crystal  space group  system  theory  remark  result  measured
rubidium lithium oxide (RbLiO)  P4/nmm  (001) surface  band alignment in G0W0 (on r2SCAN's bands)  -  G₀W₀ ionisation potential (IP) 2.65 eV; G0W0 electron affinity -1.47 eV  -
MgO (magnesium oxide)  Fm-3m  (100) surface  DFT-r2SCAN  -  E_surf 1.09 J m⁻²  surface energy 1.2 J/m² (NaCl structure, (100) face, cleavage)
magnesium gallium boride (Mg4Ga3B6)  Pmmm  (001) surface  DFT-r2SCAN  -  vacuum work function 4.30 eV  -
Ba4KB3N6  R-3m  -  DFT-r2SCAN  -  atomic volume 19.2 Å3/atom  -
sodium lutetium iodide (Na3LuI6)  P-31c  -  r2SCAN+rVV10  -  ρ 4.44 g/cm3; decomposition energy ΔEd (compound minus competing phases) 19 meV/atom; E_coh 3.15 eV atom⁻¹  -
lead tungsten oxide (PbW2O7)  Cmc2_1  -  HSE06+D3  -  calculated energy band gap 1.24 eV  -
lithium lead zinc oxide (Li2PbZnO4)  I-4  -  DD-r2SCANH with spin-orbit coupling  -  DD-r2SCANH minimum direct gap minus fundamental gap 0.00 eV  -
zirconium tantalum boride (ZrTa6B14)  P6/m  compare: mixture  DFT (LDA)  -  V_LDA 8.98 Å3/atom; LDA-calculated formation enthalpy ΔHf at 0 K -0.775 eV atom⁻¹  -
ordered Hf0.5Ti0.5N  R-3m  (10-14) surface  DFT-r2SCAN  -  vacuum work function 2.35 eV  -
intermetallic Li2Hf4Tc3  I4/mmm  -  r2SCAN+rVV10  -  net magnetization 0.00 μB/atom  -
zincblende beryllium telluride  -  -  r2SCAN+rVV10  -  formation enthalpy -0.46 eV atom⁻¹  -
intermetallic HoAl2  P6/mmm  -  DFT-r2SCAN  -  formation enthalpy -0.54 eV atom⁻¹  -
AcH3 (actinium trihydride)  Fm-3m  (111) surface  r2SCAN+rVV10  -  E_surf 0.79 J m⁻²  -
BaNiGa2  Cmcm  (010) surface, no spin  DFT-r2SCAN  -  vacuum work function 1.55 eV  -
La2Cu10H  Amm2  no spin  DFT-r2SCAN  -  formation enthalpy -0.14 eV atom⁻¹  -
Pt2O3Cl2  I4_1  N_{O} center  the study of a defect (r2SCAN, against HSE06's band edges)  -  defect formation energy at mid-gap under the most favorable growth conditions 3.09 eV; acceptor-related emission peak energy 0.73 eV; classical carrier capture barrier ΔEb 0.35 eV  -
cesium zinc sulfide (Cs2Zn3S4)  Ibam  -  DFT-PBEsol  -  net magnetization 0.00 μB/atom  -
(HF)3(H2S)(NH2F) system under study  -  -  PySCF (B3LYP-D4)  -  binding energy per molecule 32.7 kJ/mol; three-body and higher-order share of the interaction energy 33.7 %; Δr_max(H–F) 11.2 pm  -
Tl3PS4 (thallium tetrathiophosphate)  I-43m  -  rev-vdW-DF2  -  atomic volume 27.4 Å3/atom  Tl3PS4 (Pnma): volume 26.53 Å³/atom (diffraction)
Sm2Pr2O4Se3  Amm2  -  DFT-HSE06  4f moments left out  net magnetization 0.00 μB/atom  -
Sc2CCl2  R-3m  -  DFT-HSE06  -  calculated energy band gap 1.66 eV  -
intermetallic Ho2RuPt  P2_1/m  -  DFT-r2SCAN  -  atomic volume 22.2 Å3/atom  -
CaRuSi  P4/nmm  (001) surface  DFT-r2SCAN  -  vacuum work function 2.49 eV  -
F–Si–Si–NH2 dimer with O inserted into the dimer bond (−1% applied strain)  -  -  VASP (PBE, half hole)  -  N 1s BE shift -0.34 eV  -
Ac2MgNi2  P4/mbm  -  DFT-r2SCAN  -  ρ 7.92 g/cm3; decomposition energy ΔEd (compound minus competing phases) 27 meV/atom; E_coh 3.78 eV atom⁻¹; total DOS at the Fermi energy 0.65 per eV per atom  -
scandium iridium gallium germanide (Sc3IrGa3Ge2)  Ima2  -  DFT-r2SCAN  -  formation enthalpy -0.70 eV atom⁻¹  -
lanthanum thorium telluride (LaThTe6)  Amm2  -  vdW-DF3-opt2  -  net magnetization 0.00 μB/atom  -
Pt/Pd(111)  -  -  Ours   (PBE)  -  d-band center -2.18 eV; lowest energy of exchange with the subsurface layer 0.01 eV; ORR overpotential 0.665 V  -
yttrium aluminum carbide (YAl3C3)  P-31m  -  DFT-r2SCAN  -  net magnetization 0.00 μB/atom  -
Ac4LiAsTe4  R-3m  (0001) surface  DFT-r2SCAN  -  vacuum work function 3.18 eV  -
α-lithium oxide  -  -  DFT-HSE06  -  calculated smallest valence-to-conduction band separation at the same k-point 7.16 eV  -
rubidium holmium oxide (RbHoO2)  R-3m  -  DFT-HSE06  4f levels left out  calculated smallest valence-to-conduction band separation at the same k-point 5.28 eV  -